DFT results

DFT (PBEsol) gives the (11$\bar{2}$0) surface plane of InGaNAs in #156 (5.6 Å thick layer) a surface energy per unit area of 0.69 J m-2.
PBE+D3 gives PbSi$_{5}$C$_{6}$ in #156 a calculated width of the largest electronic gap close to E$_{F}$ of 0.380 eV and a calculated energy gap between occupied and unoccupied states of 0.380 eV.
HSE06@PBE gives a (001) film of Ta3N5 (about 10 Å thick) an ionisation energy of 5.38 eV.
DFT-LDA predicts that Cu2AlBSe4 in I-4 has a highest Gamma-point phonon wavenumber of the calculated cell of 558.2 cm-1, an enthalpy of mixing ΔH$_{mix}$ from the I$\bar{4}$2d end members CuBSe$_{2}$ and CuAlSe$_{2}$ of 13.94 meV atom⁻¹ and a hole effective mass m$_{h}$* harmonically averaged over directions of 0.372 m_0.
PET-OMat-S (machine-learned potential) gives Na$_{6}$B$_{2}$Se$_{5}$S in #1 a V/N of 24.0 A^3/atom.
DFT (PBEsol) gives a neutral Zn monovacancy (VZn) in magnesium zinc oxide Mg$_{2}$ZnO$_{3}$ in #164 (24-site supercell, all Δμ = 0 relative to the elemental phases) a formation enthalpy of 5.47 eV.
DFT (PBEsol) predicts that the (11$\bar{2}$0) surface plane of ordered Sn$_{1.5}$Ge$_{0.5}$C in #156 (3.8 Å thick layer) has an ionisation energy of 4.82 eV.
SCAN predicts that MgH$_{2}$MoO$_{5}$ in #2 has a calculated width of the largest electronic gap close to E$_{F}$ of 4.373 eV and a calculated energy gap between occupied and unoccupied states of 4.373 eV.
LAK gives an Au substitutional on Mg (AuMg) (site 2 of 2) in high-temperature clinoenstatite (magnesium metasilicate) in #15 (1 out of 8) a total spin magnetic moment of the cell of 1 μ_B and a maximum local spin moment of 0.602 μ_B.
DFT-LDA gives the indium aluminum gallium telluride In$_{2}$AlGaTe$_{4}$ in #156 an E$_{f}$ of -0.29 eV per atom.
DFT-LDA gives a sheet of Hf2S3Se in Cm (1 layer) (remark: doubtful) an EA of 5.45 eV.
DFT (PBE) predicts that a (100) slab of HfO$_{2}$ (hafnium oxide) (roughly 9 Å in thickness, outermost Hf sites occupied by Sn) has an ionisation energy of 5.48 eV.
DFT-LDA gives a neutral native Bi interstitial ($\mathrm{Bi_{i}}$) in NiAs-type platinum monobismuthide in #194 (32-atom simulation cell, Pt-rich chemical potentials) (remark: doubtful) a formation enthalpy of 3.83 eV.
DFT (PBEsol) gives a sheet of ZrTiTe4 (remark: doubtful) a work function of 4.96 eV.
r2SCAN meta-GGA predicts that a Li substitutional on Ni (LiNi) in manganese iron nickel boride MnFe$_{2}$NiB$_{2}$ in #42 (1 out of 6) has a lattice parameter a of 4.242 Å, a unit cell dimension b of 7.253 Å, a c-axis lattice parameter of 7.190 Å, an avg. dopant–NN distance (15 neighbors) of 2.524 Å and a per-atom volume change ΔV/V$_{0}$ of 0.081 %.
DFT (PBEsol) gives neutral He in an interstitial position ($\mathrm{He_{i}}$) in Na$_{3}$PaF$_{8}$ (sodium octafluoroprotactinate(V)) in #139 (24-site supercell, all Δμ = 0 relative to the elemental phases) a formation enthalpy of 0.28 eV.
In the lab, Fe (Im-3m) shows a work function of 4.81 eV ((111) face). DFT (PBE) predicts that the (111) surface of Fe in Fm-3m (5.9 Å film) (remark: doubtful) has a work function of 4.26 eV.
Experiment gives the (110) surface of InSb (F-43m) an electron affinity of 4.59 eV (single crystal, (110) face, photoelectric threshold minus gap). PBE+D3 predicts that the (110) surface of zinc-blende InSb in F-43m (14.1 Å film) has an EA of 4.12 eV.
r2SCAN meta-GGA predicts that a neutral Mo vacancy in TaMoS3Se in P3m1 (24-atom cell, from the pure elements) (remark: doubtful: it includes the strain energy of another functional's geometry) has a formation enthalpy of 5.60 eV.
r²SCAN+D3(BJ) gives a P substitutional on Te (PTe) in BiSbSe$_{2}$Te in #160 (1 out of 7) a ΔE$_{sub}$ of 1.23 eV.
DFT (PBE) gives a neutral Li vacancy in MnPd2Li in Fm-3m (32-atom cell) (remark: doubtful) a total spin magnetic moment of the cell of 35.71 μ_B.
DFT-LDA gives WMo in Cmmm a calculated bandgap of 0.00 eV.
DFT (PBEsol) predicts that the iridium aluminum silicide Ir$_{2}$AlSi$_{2}$ in #164 has a V/N of 14.7 A^3/atom.
WC gives the (001) surface plane of rock-salt zirconium nitride (11.4 Å thick layer) (remark: doubtful: it includes the strain energy of another functional's geometry) a surface energy per unit area of 1.64 J m-2.